Task: estimate the vdW-DF2 result for CoCu$_2$In$_3$ [C2/m].
Answer: volume 18.7 Å³ per atom

Task: estimate the r²SCAN result for Ti$_6$V$_6$Cr$_2$Cu [Fmmm] (remark: doubtful).
Answer: volume 14.7 Å³ per atom

Q: What does r2SCAN+rVV10 give for Ir$_3$Pt$_2$Pd [P$\bar{1}$]?
A: The volume is 14.5 Å³ per atom.

Task: estimate the r²SCAN result for HfWSi$_2$C$_4$ [P3m1].
Answer: volume 12.3 Å³ per atom

Q: What does GGA-PBEsol give for Cd$_4$OS$_3$ [Pmn2$_1$]?
A: The volume is 22.4 Å³ per atom.

Task: estimate the GGA-PBEsol result for orthorhombic Br2 Cl1 Li2 Rb1 [Imm2].
Answer: volume 25.2 Å³ per atom

Task: estimate the r2SCAN+D4 result for Ca$_3$Cu$_4$Ga$_4$ [I$\bar{4}$3m].
Answer: volume 18.7 Å³ per atom

Q: What does PET-OMat-S (machine-learned potential) give for Y$_3$Au$_2$Ge$_4$ [C2/m]?
A: The volume is 21.6 Å³ per atom.

Q: What does GGA-PBEsol give for ZnHgBa$_4$Cu$_2$O$_8$ [I4/mmm]?
A: The volume is 17.4 Å³ per atom.

Q: What does OFR2 give for C15 NbCr$_2$?
A: The volume is 13.5 Å³ per atom.
As measured, it has a volume of 14.13 Å³/atom (diffraction).

Task: estimate the GGA-PBEsol result for GeTe$_2$ [P4$_1$2$_1$2].
Answer: volume 31.0 Å³ per atom

Task: estimate the BEEF-vdW result for Sn$_5$S$_6$ [C2/m].
Answer: volume 28.0 Å³ per atom

Q: What does r²SCAN give for ordered AlAs$_{0.6}$Sb$_{0.4}$ [R3m]?
A: The volume is 25.4 Å³ per atom.

Task: estimate the GGA-PBEsol result for HfPo [P6$_3$/mmc].
Answer: volume 24.6 Å³ per atom
Experimentally, HfPo (P63/mmc) has a volume of 23.95 Å³/atom (diffraction).

Task: estimate the PET-OMat-S (machine-learned potential) result for Ca$_5$Pd$_4$Ag [P4/mmm].
Answer: volume 22.9 Å³ per atom

Task: estimate the GGA-PBEsol result for Ag$_4$Al$_2$Ga [Pm].
Answer: volume 16.4 Å³ per atom